| Formula | Space group | System | measured | Theory | Remark | Mean atomic volume [Å³ per atom] |
|---|---|---|---|---|---|---|
| SrPbMg2O2S2 | P3m1 | - | - | r²SCAN+rVV10 | - | 20.0 |
| LiLaNI | R3m | - | - | AM05 | - | 23.9 |
| InGaBP3 | P3m1 | [0001] axis strained uniaxially by -2% | - | PET-OMat-S+D3(BJ) (machine-learned potential) | - | 18.6 |
| NaCuAsO4 | I-4 | - | NaCuAsO4 (P21/c): volume = 12.06 Å³/atom (293 K, diffraction) | r²SCAN | - | 13.8 |
| D022 NbNi3 | - | [110] axis strained uniaxially by +1% | unstrained NbNi3 (I4/mmm): volume = 12.14 Å³/atom (diffraction) | LDA | - | 11.7 |
| VCr2 | Fd-3m | - | - | HSE06 | - | 12.1 |
| Pd5Ge | C2/m | - | - | r²SCAN+SOC | - | 14.9 |
| MgTaF6 | Fm-3m | - | - | PBEsol | - | 15.5 |
| MoTaW4 | Cmmm | - | - | r²SCAN | - | 16.1 |
| PbSbO2Cl | Cmcm | - | volume = 18.69 Å³/atom (diffraction) | MACE-MPA-0 (machine-learned potential) | - | 20.0 |
| IrAgCu6 | P4/mmm | - | - | PET-MAD-S 1.6 (machine-learned potential) | - | 12.6 |
| Ta2NbC3 | Immm | - | - | r²SCAN | - | 11.2 |
| TiCu2Pd | P4/mmm | - | - | PET-OMat-S (machine-learned potential) | - | 13.9 |
| CdHgMg4S6 | P3m1 | - | - | r²SCAN | - | 23.7 |
| Sn2Ge2Te3Se5 | P1 | - | - | PET-MAD-S 1.6 (machine-learned potential) | - | 32.1 |
| Mn5Ir | C2/m | - | - | PBEsol | not the ground state | 11.1 |
| TiV2SiC4 | P3m1 | - | - | PBEsol | - | 11.4 |
| ordered Ba0.5Ca0.5N2 | C2 | - | - | MS-PBEl | - | 16.1 |
| SnMoS2Se2 | P-6m2 | - | - | rVV10 | - | 22.2 |
| MnPd2Pb | Fm-3m | - | - | MACE-MPA-0 (machine-learned potential) | - | 17.6 |
| LaScPt2Zn | I-4m2 | +3% biaxial strain in the (001) plane | - | r²SCAN+SOC | - | 21.3 |
| AlSiS3 | P-31m | - | - | r²SCAN | - | 19.3 |
| Ta8AlGaGe2 | P422 | -1.2% (001) biaxial strain | - | HSE06 | - | 16.5 |
| Ca2Cu | I4/mmm | - | - | r²SCAN | - | 28.4 |